Computed values

AgAl [#12], +1% biaxial strain in the (100) plane by PBE+D4 => mean atomic volume 16.4 Å3/atom; vs observed: unstrained AgAl (R-3m): volume 17.18 Å³/atom (diffraction)
TeMoO6 [P4/mmm], at 20 GPa by PET-OMat-S (machine-learned potential) => mean atomic volume 12.7 Å3/atom